Calculated properties

- strontium iridium germanide (SrIrGe₂) in R3̄m, No. 166, (0001)-plane biaxial strain: +1.5%: PBEsol average volume per atom 21.0 Å^3/atom
- lead mercury sulfide (Pb₃HgS₄) in P4/mmm, No. 123: PBEsol average volume per atom 24.4 Å^3/atom
- Hf₃Ru₂Ga intermetallic in P4/mmm, No. 123: HSE06 average volume per atom 17.4 Å^3/atom
- titanium rhodium arsenide (TiRhAs) in F4̄3m, No. 216: PBEsol average volume per atom 16.5 Å^3/atom; vs expt.: TiRhAs (Pnma): volume = 14.88 Å³/atom (diffraction)
- FeCo2Pt6Ni3 in C2/m: r2SCAN average volume per atom 13.4 Å^3/atom
- Y₂AsSe in Pmmn, No. 59: LDA average volume per atom 22.8 Å^3/atom
- lanthanum zinc germanide (La₂ZnGe) in Fm3̄m, No. 225: AM05 average volume per atom 25.2 Å^3/atom
- La2Ir2Ni in Immm: PET-OMat-S (machine-learned potential) average volume per atom 21.2 Å^3/atom
- CsKSeS in P3m1, No. 156: MACE-MPA-0 (machine-learned potential) average volume per atom 39.0 Å^3/atom
- C₅Bi₄ in R3c, No. 161: rVV10 average volume per atom 19.3 Å^3/atom
- NbAu₃ intermetallic in P4/mmm, No. 123: r2SCAN average volume per atom 17.5 Å^3/atom
- scandium aluminum nitride (Sc₂AlN₃) in I4/mmm, No. 139, pressure: 3 GPa: r2SCAN average volume per atom 10.4 Å^3/atom
- chalcopyrite LiGaTe2 in I-42d: PBEsol average volume per atom 29.4 Å^3/atom
- ZrPtZn intermetallic in P6̄2m, No. 189: PET-OMat-S (machine-learned potential) average volume per atom 17.7 Å^3/atom
- HfCoZn intermetallic in Cmcm, No. 63, [100] axis strained uniaxially by +1.5%: rev-vdW-DF2 average volume per atom 14.9 Å^3/atom
- tungsten molybdenum carbide (W₃MoC₄) in Amm2, No. 38: BEEF-vdW average volume per atom 10.5 Å^3/atom
- barium hafnium titanium oxide (Ba₃HfTi₂O₉) in P3̄m1, No. 164: vdW-DF-cx average volume per atom 13.3 Å^3/atom
- BaRhSiO₆ in P312, No. 149: HSE12s average volume per atom 13.4 Å^3/atom
- Cu₂AlBS₄ in I4̄, No. 82, (001)-plane biaxial strain: +1.6%: HISS average volume per atom 16.5 Å^3/atom
- NaCl-type ZrS: r2SCAN average volume per atom 17.8 Å^3/atom; vs expt.: ZrS (P4/nmm): volume = 19.88 Å³/atom (diffraction)
- NbNi3 in Fmmm: LDA average volume per atom 11.7 Å^3/atom; vs expt.: NbNi3 (Pmmn): volume = 12.32 Å³/atom (diffraction)
- CaTlSeBr in R3m: r2SCAN+rVV10 average volume per atom 30.8 Å^3/atom
- magnesium cadmium zinc selenide (MgCd₂Zn₃Se₆) in P3m1, No. 156: MACE-MPA-0 (machine-learned potential) average volume per atom 26.4 Å^3/atom
- ScTiCo4 in F-43m: PBEsol average volume per atom 12.2 Å^3/atom
- cobalt aluminum silicide (CoAl₂Si) in P6₃/mmc, No. 194: HSE06 average volume per atom 13.0 Å^3/atom
- Hg₄SeSPo₂ in I4̄, No. 82: LAK average volume per atom 35.4 Å^3/atom
- FeAsF₆ in R3̄, No. 148: r2SCAN+rVV10 (remark: not the ground state) average volume per atom 12.7 Å^3/atom
- strontium titanium antimonide (SrTiSb) in I4/mmm, No. 139, (110)-plane biaxial strain: +0.5%: OFR2 average volume per atom 27.2 Å^3/atom
- scandium zinc silicide (Sc₄Zn₃Si) in R3̄m, No. 166: r2SCAN average volume per atom 18.1 Å^3/atom
- SnHg₄S₂Te₃ in Cm, No. 8: r2SCAN-L average volume per atom 29.5 Å^3/atom
- gold sulfide (Au₂S) in Pn3̄m, No. 224, pressure: 2 GPa: r2SCAN average volume per atom 23.9 Å^3/atom; vs expt.: Au2S (Pn-3m) at ambient pressure: volume = 21.09 Å³/atom (diffraction)
- ZrVW intermetallic in Imma, No. 74: PBEsol average volume per atom 17.0 Å^3/atom